## tetragonal gallium vanadium oxide (Ga<sub>2</sub>VO<sub>4</sub>) (P4<sub>1</sub>22), temperature: 300
Boltzmann equation in r²SCAN+U results
mean relative phonon linewidth at room temperature (BTE, r2SCAN+U): 0.87 %
coherence fraction κ<sub>C</sub>/κ<sub>L</sub> at room temperature (r2SCAN+U, BTE): 1.84 %

## LaCd2 (P6/mmm)
DFT-r2SCAN results
frequency of the softest optical mode at the Brillouin-zone center: 74 cm^-1
maximum phonon frequency ω<sub>max</sub> at the Gamma point (no NAC): 134 cm^-1

## triclinic NaMn(CO<sub>3</sub>)<sub>2</sub> (P-1)
r²SCAN+U results
magnetic moment per atom: 0.00 μ_B/atom

## tetragonal palladium germanide (Pd<sub>2</sub>Ge) (I4/mmm)
anisotropic Eliashberg theory in r²SCAN results
superconducting transition temperature from anisotropic Eliashberg theory in r2SCAN, including any correction for spin-orbit coupling: 0.0 K

## PrVO4 (I41/amd)
derived from first-order quasi-harmonic phonons in HSE06 (with r²SCAN's k-mesh correction) results
thermoelastic relaxation strength Δ<sub>TE</sub> (HSE06, T = 300 K): 2.90 parts per thousand

## tetragonal Sc<sub>5</sub>BSe<sub>4</sub> (I4/m)
phonons alone in r²SCAN, at 300 K results
electron MFP at room temperature (r²SCAN, incl. SOC correction if any): 6.7 nm
phonon-limited electrical resistivity at room temperature (r2SCAN, including any spin-orbit correction): 29.91 μΩ cm

## orthorhombic Sc<sub>3</sub>SbTe<sub>2</sub> (Immm)
r²SCAN+rVV10, for the best-conducting or the mean polarisation results
remark: above a zero of ε1 at 1.35 eV that is too damped to count
energy of the lowest-lying plasmon mode for the most conducting or the mean polarization: 16.41 eV

## rhombohedral As<sub>3</sub>Se<sub>2</sub> (R-3m)
optB86b-vdW results
ρ: 5.97 g/cm^3
formation energy ΔE<sub>cp</sub> relative to the most competing phases: 136 meV atom⁻¹
DOS at the Fermi level: 0.66 per eV per atom

## Ba3SrY8Cu4O20 (Pm)
r²SCAN+U results
remark: without scattering by spins
lattice thermal conductivity along the a axis at room temperature from the Boltzmann transport equation with r2SCAN+U: 1.38 W/(m·K)
κ<sub>lat</sub>,b (300 K, BTE, r²SCAN+U): 2.26 W/(m·K)
r²SCAN+U Boltzmann transport lattice thermal conductivity κ<sub>lat</sub> along [001] at room temperature: 1.69 W/(m·K)
largest principal value of the r2SCAN+U BTE lattice thermal conductivity tensor at room temperature: 2.26 W/(m·K)
average lattice thermal conductivity of the isotopically pure crystal at room temperature (BTE, r2SCAN+U): 1.78 W/(m·K)

## tetragonal MgMnPF (P4/nmm), (103) surface plane
DFT-r2SCAN results
ionization energy: 3.59 eV

## trigonal SrGe<sub>4</sub>O<sub>9</sub> (P321)
DFT-HSE06 results
E<sub>f</sub>: -1.96 eV/atom

## chalcopyrite AgInSe<sub>2</sub> (I-42d), temperature: 900, bands: hse06, carriers: electrons, doping: 19
perturbation theory (r²SCAN) results
ion-clamped dielectric constant passed to AMSET: 8.5

## Dy1 Ga1 Ni2 (Pna2₁), spin-orbit: if heavy
phonons alone in r²SCAN, at 300 K results
ρ<sub>ph</sub>(300 K): 101.35 μΩ cm
electron MFP at room temperature (r²SCAN, incl. SOC correction if any): 2.5 nm

## Ta3Zn (Fm-3m)
DFT-r2SCAN results
G: 51 GPa
Young's modulus of elasticity: 141 GPa

## monoclinic lithium manganese oxide (Li<sub>11</sub>Mn<sub>13</sub>O<sub>32</sub>) (C2/m)
r²SCAN+U results
remark: the magnetic order is undecided
magnetic moment per atom: 0.68 μ_B/atom

## stillwellite-type BaBAsO<sub>5</sub>
DFT-r2SCAN results
mean atomic volume: 13.8 Å^3/atom
experimental value: BaBAsO5 (P31): volume 13.54 Å³/atom (diffraction)